chalcopyrite silver indium telluride, (110) surface plane, 9.1 Å film by DFT-PBEsol -> calculated min. direct gap 1.050 eV; vs observed: bulk AgInTe2 (I-42d): smallest direct gap = 1.12 eV (300 K, absorption)
indium gallium antimonide In$_3$GaSb$_4$ [#8], (010) surface plane, 9.3 Å film by DFT-PBE -> calculated min. direct gap 0.726 eV
Rb$_4$HCl$_3$ [#123], (110) surface plane, 6.5 Å film by PBE0@PBE -> calculated min. direct gap 4.641 eV
SiH [#164], 2D slab, 1 layer by HSE06@PBE -> calculated min. direct gap 3.203 eV
ZrO2 [P42/nmc], (100) surface, 5.4 Å film by DFT-PBEsol -> calculated min. direct gap 2.632 eV; vs observed: ZrO2 (tetragonal, P42/nmc): smallest direct gap = 5.87 eV (film, nanostructure, 5 nm layers in Al2O3 nanolaminate, Al2O3 absorption subtracted, optical transmission and reflection)
GeSi3 [C2/m] by HSE06@PBE -> calculated min. direct gap 1.493 eV
2H-LiNbS$_2$ by HSE06@PBE -> calculated min. direct gap 2.040 eV
tin carbide [#186], (10$\bar{1}$0) surface plane, 12.3 Å film, hydrogen-capped by DFT-PBE -> calculated min. direct gap 1.549 eV
Th$_2$SeS$_5$ [#6] by HSEsol -> calculated min. direct gap 2.689 eV
Ge₃SSeTe(112̄0) slab [P3m1, no. 156], 9.9 Å thin film by PBE0@PBE -> calculated min. direct gap 1.706 eV
Cd$_2$HgSeTe$_2$ [#156], (11$\bar{2}$0) surface plane, 4.5 Å film by HSEsol -> calculated min. direct gap 2.429 eV
Ge$_2$SeTe [#11], 2D slab, 1 layer by HSE06@PBE -> calculated min. direct gap 0.976 eV
mercury selenide, thin film exposing the (110) face, about 9 Å thick by DFT-HSE06 -> calculated min. direct gap 1.278 eV
SnSiO$_4$ [#65], (010) surface plane, 13.0 Å film by RPBE -> calculated min. direct gap 1.524 eV
tungsten molybdenum oxide WMoO$_6$ [#31], 2D slab, 2 layers by HSE06@PBE -> calculated min. direct gap 3.937 eV
Cu$_3$BrI$_2$ [#44] by DFT-HSE06 -> calculated min. direct gap 2.405 eV
matlockite-type BaFI [#129] by DFT-PBEsol -> calculated min. direct gap 3.760 eV
CaCl2-type CaBr2 [Pnnm], (001) surface, 4.3 Å film by PBE+D3(BJ) -> calculated min. direct gap 4.936 eV
gallium aluminum oxide GaAlO$_3$ [#148], (0001) surface plane, 17.7 Å film by HSE06@PBE -> calculated min. direct gap 5.603 eV; vs observed: GaAlO3 (alloy, R-3c): band gap = 6.45 eV (film, XPS energy-loss onset)
boron nitride [#187], 2D slab, 2 layers by HSE06@PBE -> calculated min. direct gap 5.955 eV; vs observed: BN (hexagonal (layered), P63/mmc): smallest direct gap = 6.42 eV (film, 300 K, photocurrent excitation spectroscopy)
indium gallium aluminum antimonide InGaAlSb$_3$ [#156], (11$\bar{2}$0) surface plane, 6.7 Å film by DFT-PBEsol (remark: doubtful: the gap is so narrow that the bands may be crossed or inverted) -> calculated min. direct gap 0.392 eV
RbK₅Cl₆(0 1 0) slab [C2/m, no. 12], 20.0 Å thin film by HSE06@PBE -> calculated min. direct gap 5.685 eV
monoclinic InSe [C2/m], sheet, 2 layers by HSE06@PBE -> calculated min. direct gap 2.305 eV; vs observed: bulk InSe (rhombohedral, R3m): smallest direct gap = 1.35 eV
1T-hafnium diselenide [#164], 2D slab, 5 layers by HSE06@PBE -> calculated min. direct gap 2.322 eV; vs observed: bulk HfSe2 (1T, P-3m1): smallest direct gap = 2.02 eV (reflectivity)
rock-salt magnesium telluride, (001) surface plane, 11.9 Å film by TPSS -> calculated min. direct gap 1.309 eV; vs observed: bulk MgTe (F-43m): band gap = 3.5 eV (quoted in the Experimental column of Table 1)
tungsten dinitride [#194] by rSCAN -> calculated min. direct gap 1.745 eV
WMoS4 [Cm] by HSE06@PBE -> calculated min. direct gap 2.117 eV; vs observed: Mo0.5W0.5S2 (alloy, 2H, P63/mmc): smallest direct gap = 1.94 eV (80 K, reflectance spectroscopy)
scandium gallium oxide ScGaO$_3$ [#161], (11$\bar{2}$0) surface plane, 7.8 Å film by DFT-PBE -> calculated min. direct gap 2.700 eV
high-pressure rhombohedral KO$_3$Cl, (11$\bar{2}$0) surface plane, 14.3 Å film by DFT-r2SCAN -> calculated min. direct gap 5.707 eV; vs observed: bulk KO3Cl (P21/m): band gap = 8.0 eV (reflection and photoemission yield spectra)
wurtzite cadmium sulfide, (11$\bar{2}$0) surface plane, 4.1 Å film by HSE06@PBE -> calculated min. direct gap 3.278 eV; vs observed: bulk CdS (P63mc): band gap = 2.4 eV (bulk)
GeSiO4 [P21], (001) surface, 14.0 Å film by DFT (LDA) -> calculated min. direct gap 2.581 eV
B3 aluminum phosphide by DFT-HSE06 -> calculated min. direct gap 4.064 eV; vs observed: smallest direct gap = 3.6 eV (cubic, 4.2 K, at Γ point)